Calculated properties

formula	symmetry	case	experiment	method	volume [Å³/atom]
GaZnKP2	I-4m2, #119	-	-	r2SCAN	22.0
In2Cd3S6	R3, #146	-	-	r²SCAN+rVV10	25.7
PbSb2Te4	P-3m1, #164	spin-paired calculation	-	r2SCAN	34.2
YPt2B2C	I4/mmm	-	-	r2SCAN	12.8
TaCuF8	P2_1/c, #14	-	-	r²SCAN+rVV10	12.2
Al3GaO6	Pna2_1, #33	-	-	r2SCAN	9.2
WMn2O6	Cm, #8	-	-	r²SCAN+U	13.6
Sn4Fe3V3	P4/mmm, #123	-	-	r2SCAN	18.1
Cr2SnBi4	P-3m1	-	-	r²SCAN+rVV10	28.6
Cd2CaBr6	P-31m, #162	-	-	r2SCAN	30.3
ErYO6Se	Cc, #9	-	-	r²SCAN+rVV10	12.0
NiCo3	Pmmn, #59	-	-	r2SCAN	10.6
SrWBS5	P-1	-	-	r2SCAN	22.0
CrP2N5	P-1, #2	-	-	HSE06+D3	12.8
ZnNiAsBr	I4/mmm, #139	-	-	r²SCAN+rVV10	22.4
RhBaF5	P2_1/c, #14	spin-paired calculation	-	r2SCAN	14.3
WSc2N4	Imma, #74	-	-	r²SCAN+rVV10	12.3
In2SbTe5	C2/m, #12	-	-	r²SCAN+rVV10	32.0
Ca3LaCo4N4	P-42m	-	-	r2SCAN	15.3
LiFe3Ni3SiP3	P-6m2	-	-	r2SCAN	11.7
WZrSe4	P2/m, #10	-	-	r²SCAN+rVV10	23.8
Y4FeAs4O	R-3m	-	-	r²SCAN+rVV10	19.5
ZnAl2Si2	Pmma	-	-	r2SCAN	17.4
Sn3CrP4	P2/c, #13	-	-	r²SCAN+rVV10	21.8
SnCoMgS3	Pnma, #62	-	-	r2SCAN	22.4
Pt2SeO5	P-1	-	-	r²SCAN+rVV10	13.7
Ni2Ta5C5	I4/mmm, #139	-	-	r2SCAN	11.2
Cr3S4	I4_1/amd, #141	-	Cr3S4 (C2/m): volume = 15.71 Å³/atom (diffraction)	r²SCAN+U	18.0
TiSnWO7	R-3m	-	-	r²SCAN+rVV10	13.4
BiMo3	P4/nmm, #129	-	-	r²SCAN+rVV10	19.7
Al2ZnB2ON4	P2_1, #4	-	-	r2SCAN	9.5
Ga2Ge7	Pmma, #51	-	-	r2SCAN	21.8